Calculated properties

| Crystal | Symmetry | Case | experiment | Theory | Result |
|---|---|---|---|---|---|
| rhombohedral ordered In$_{0.4}$Al$_{0.6}$As | R3m | - | - | PBEsol | lattice constant a 4.131 Å; lattice constant c 50.68 Å; density 4.558 g/cm³; mean distance to the nearest neighbour 2.500 Å; shortest distance between two atoms 2.447 Å |
| orthorhombic Mo$_4$Ta | Fmmm | - | - | PBE | lattice constant a 3.191 Å; lattice constant b 4.544 Å; lattice constant c 22.40 Å; density 11.55 g/cm³; mean distance to the nearest neighbour 2.730 Å; shortest distance between two atoms 2.718 Å |
| TiO$_2$ | - | film, in (110) orientation,, with a thickness of about 13 Å | - | LDA | lattice constant a 2.921 Å; lattice constant b 6.439 Å; mean distance to the nearest neighbour 1.856 Å; height between the outermost atoms 12.39 Å |
| monoclinic ordered Ge$_{0.25}$Si$_{0.75}$ | Cm | B$_{Si}$ center (site 2 of 9), B doping level: 5.56% | - | PBEsol | lattice constant a 20.01 Å; lattice constant b 3.824 Å; lattice constant c 6.646 Å; mean distance from the doped site to its 4 nearest neighbours 2.092 Å; change in volume per atom -3.765 % |
| HfVO4 | Cmmm | In substituting for Hf, 1 in 4 | - | PBEsol | lattice constant a 6.540 Å; lattice constant b 6.613 Å; lattice constant c 3.073 Å; mean distance from the doped site to its 6 nearest neighbours 2.155 Å; change in volume per atom 0.692 % |
| tetragonal Ti$_2$ZrN$_3$ | I4/mmm | W$_{Ti}$ center, site fraction 1/10 | - | PBE | lattice constant a 3.111 Å; lattice constant c 13.16 Å; mean distance from the doped site to its 6 nearest neighbours 2.224 Å; change in volume per atom 0.231 % |
| LuAsO4 | I41/amd | P substituting for As, 1 in 8 | - | PBEsol | lattice constant a 6.937 Å; lattice constant c 6.187 Å; mean distance from the doped site to its 4 nearest neighbours 1.555 Å; change in volume per atom -1.120 % |
| monoclinic NiPt$_3$Ti$_4$Si$_8$ | Pm | - | - | PBE | lattice constant a 5.796 Å; lattice constant b 3.626 Å; lattice constant c 11.72 Å |
| α-AlNaO$_2$ | - | Ga$_{Al}$ center, site fraction 1/16 | - | PBEsol | lattice constant a 2.881 Å; lattice constant c 15.91 Å; mean distance from the doped site to its 6 nearest neighbours 1.999 Å; change in volume per atom 0.570 % |
| WTa2Al9 | Fmmm | - | - | PBEsol | lattice constant a 5.399 Å; lattice constant b 8.412 Å; lattice constant c 16.20 Å; density 7.120 g/cm³; mean distance to the nearest neighbour 2.690 Å; mean distance from W to its 12 nearest neighbours 2.789 Å |
| trigonal ordered Mg$_{0.25}$Zn$_{0.75}$O | P3m1 | Ag$_{Zn}$ center (site 4 of 6), Ag doping level: 16.7% | - | r2SCAN | lattice constant a 3.258 Å; lattice constant c 21.37 Å; mean distance from the doped site to its 4 nearest neighbours 2.189 Å; change in volume per atom 3.502 % |
| C15 PbAu$_2$ | - | Sb$_{Pb}$ center, site fraction 1/8 | - | r2SCAN | lattice constant a 8.040 Å; mean distance from the doped site to its 16 nearest neighbours 3.359 Å; change in volume per atom -0.201 % |
| tetragonal ZnCa$_4$O$_5$ | I4/m | - | - | PBE | lattice constant a 7.462 Å; lattice constant c 4.777 Å; density 3.817 g/cm³; mean distance to the nearest neighbour 2.306 Å; shortest distance between two atoms 2.279 Å |
| Hf3Zr2N5 | C2/m | - | - | PBE | lattice constant a 10.72 Å; lattice constant b 3.221 Å; lattice constant c 7.895 Å; density 11.04 g/cm³; mean distance to the nearest neighbour 2.256 Å; β of the conventional cell 119.6 ° |
| Ni3Ti-type Pd$_3$Hf | - | - | a = 5.606, c = 9.211 Å (TiNi3 type) | PBE | lattice constant a 5.660 Å; lattice constant c 9.289 Å |
| BTaO4 | I41/amd | W substituting for Ta, 1 in 6 | - | PBEsol | lattice constant a 6.234 Å; lattice constant c 5.471 Å; mean distance from the doped site to its 8 nearest neighbours 2.056 Å; change in volume per atom 0.064 % |
| tetragonal Sn$_2$GeSiO$_8$ | I$\bar{4}$ | Cl$_{O}$ center (next to 1 Ge), Cl doping level: 6.25% | - | PBEsol | lattice constant a 4.883 Å; lattice constant c 11.11 Å; mean distance from the doped site to its nearest neighbour 2.391 Å; change in volume per atom 9.129 % |
| tetragonal ordered Ga$_{0.5}$Al$_{0.5}$N | P4/mmm | with +0.8% equibiaxial strain applied parallel to (001) | - | PBEsol | lattice constant a 2.951 Å; lattice constant c 4.114 Å |
| monoclinic Ga$_6$N$_5$P | Cm | C$_{N}$ center (site 3 of 5), site fraction 1/10 | - | r2SCAN | lattice constant a 17.42 Å; lattice constant b 3.218 Å; lattice constant c 5.422 Å; mean distance from the doped site to its 4 nearest neighbours 1.959 Å; change in volume per atom 0.199 % |
| sinoite (Si$_2$N$_2$O) | - | - | a = 8.871, b = 5.491, c = 4.85 Å (diffraction, on the paper's own axes), density 2.81 g/cm³ (orthorhombic, theoretical (full) density) | PBE | lattice constant a 8.963 Å; lattice constant b 5.549 Å; lattice constant c 4.897 Å; density 2.732 g/cm³; mean distance to the nearest neighbour 1.677 Å; mean distance from Si to its 4 nearest neighbours 1.713 Å |
| trigonal Nb$_2$C | P$\bar{3}$m1 | N$_{C}$ center, 11.1% N doping, -1% biaxial strain in the (0001) plane | - | PBEsol | lattice constant a 3.079 Å; lattice constant c 4.965 Å; mean distance from the doped site to its 6 nearest neighbours 2.161 Å; change in volume per atom -0.243 % |
| orthorhombic K$_2$PO$_3$F | Pnma | - | a = 7.543, b = 5.953, c = 10.16 Å (diffraction, on the paper's own axes) | r2SCAN | lattice constant a 7.547 Å; lattice constant b 5.930 Å; lattice constant c 10.06 Å |
| δ-TiH$_2$ | Fm$\bar{3}$m | Bi$_{Ti}$ center, site fraction 1/8 | - | PBE | lattice constant a 4.558 Å; mean distance from the doped site to its 8 nearest neighbours 2.477 Å; change in volume per atom 9.478 % |
| cubic CeB$_6$ | Pm$\bar{3}$m | - | a = 4.14 Å (CaB6 type (D21)), density 4.87 g/cm³ (298 K) | PBEsol | lattice constant a 4.090 Å; density 4.974 g/cm³; mean distance to the nearest neighbour 1.820 Å; shortest distance between two atoms 1.623 Å |